Formula	Symmetry	System	Method	Volume [Å³ per atom]	experiment
Heusler Ni2MnSn	-	-	DFT (PBEsol)	13	volume = 13.91 Å³/atom (diffraction)
ordered Sn0.875Si0.125	P3m1	(10-10) plane strained biaxially by -0.75%	DFT (PBE)	34	-
Sc2Ru3Co3C2	P-4m2	-	r2SCAN meta-GGA	12	-
ordered W0.5Mo0.5	Cmmm	uniaxial strain ε = +1% along [001]	DFT (PBEsol)	16	-